DFT results

## SrMg3O4 (space group Cmmm, orthorhombic)
PBEsol results
V/N: 11.3 Å3/atom

## Al2BaC2 (space group P-3m1, trigonal)
r2SCAN results
V/N: 15.3 Å3/atom

## La2HfZrN2O4 (space group C2)
vdW-DF-cx results
V/N: 14.0 Å3/atom

## CaNa2SbH (space group P4/mmm, tetragonal)
SCAN results
V/N: 21.6 Å3/atom

## InPd3 (space group Pm-3m, cubic)
rev-vdW-DF2 results
V/N: 16.3 Å3/atom

## CaMgTe2 (space group R-3m), -1.2% biaxial strain in the (0001) plane
r2SCAN results
V/N: 28.9 Å3/atom

## CuRuRhTa (space group F-43m, cubic)
HSE06 results
V/N: 14.1 Å3/atom

## Au2AgZn (space group P4/mmm)
HSE06 results
V/N: 16.7 Å3/atom

## Ga3Sc2La (space group P4/mmm, tetragonal)
r2SCAN+D3(BJ)-ATM results
V/N: 20.8 Å3/atom

## PdCoP (space group P4/nmm, tetragonal)
r2SCAN+rVV10 results
V/N: 12.3 Å3/atom

## RhIr2V (space group P4/mmm, tetragonal)
BEEF-vdW results
V/N: 14.1 Å3/atom

## Co2BaSbAs (space group I4mm, tetragonal)
HSE06 results
remark: doubtful: the cells may be in different spin or electronic states, so their differences needn't come from the stated change
V/N: 20.7 Å3/atom

## Y2LaCu (space group P4mm)
PET-OMat-S (machine-learned potential) results
V/N: 28.3 Å3/atom

## MoTiGe2Si2 (space group C2, monoclinic)
MACE-MPA-0 (machine-learned potential) results
V/N: 14.7 Å3/atom

## Ta2Nb7 (space group C2/m)
r2SCAN results
V/N: 18.0 Å3/atom

## RhNiIn2 (space group P4/mmm)
r2SCAN results
V/N: 15.9 Å3/atom

## Pd2In3 (space group P-3m1), +2.4% uniaxial strain along [0001]
HSE06 results
V/N: 20.1 Å3/atom

## ZrSHCl (space group R3m, rhombohedral), +2.4% strain applied along the [1-100] axis
HSE06+D3(BJ) results
V/N: 16.3 Å3/atom

## YAgSe2 (space group C2/m), +1% biaxial strain in the (010) plane
PBEsol results
V/N: 25.1 Å3/atom

## Ca2PtO4 (space group Cmmm)
rMS-RPBEl results
V/N: 15.0 Å3/atom

## β-cristobalite SiO2 (space group I-42d)
non-SCC DFTB (tight binding) results
V/N: 14.1 Å3/atom
expt.: SiO2 (P3221): volume 12.57 Å³/atom (diffraction)

## InTe (space group R-3m)
r2SCAN+D3(BJ) results
V/N: 36.1 Å3/atom
expt.: InTe (Fm-3m): volume 29.22 Å³/atom (diffraction)

## cobalt monogermanide (CoGe) (space group Pnma, orthorhombic), (010) plane strained biaxially by -3%
PBEsol results
V/N: 12.7 Å3/atom

## HgCdS2 (space group P-4m2, tetragonal), at 4 GPa
HSE06 results
V/N: 24.3 Å3/atom

## HgNa2SiS4 (space group I-42m, tetragonal), -1.5% strain applied along the [110] axis
HISS results
V/N: 23.9 Å3/atom

## scandium dioxide (ScO2) (space group C2/m, monoclinic)
BLYP results
V/N: 11.2 Å3/atom

## ZnAlLa2 (space group Cmmm, orthorhombic)
r2SCAN+D4+SOC results
V/N: 26.8 Å3/atom

## InBSb2 (space group P-4m2), -2% uniaxial strain along [100]
r2SCAN+D4 results
V/N: 25.3 Å3/atom

## AuYS2 (space group P2/m, monoclinic)
HSE06 results
V/N: 23.7 Å3/atom

## RhTa5 (space group P4/mmm, tetragonal), (001) plane strained biaxially by -2%
SCAN+rVV10 results
V/N: 16.5 Å3/atom

## Ir4CaSrGe4 (space group Cmmm, orthorhombic)
HSE06 results
V/N: 18.3 Å3/atom

## Zn2InGa (space group P4/mmm)
SevenNet-l3i5 (machine-learned potential) results
V/N: 19.4 Å3/atom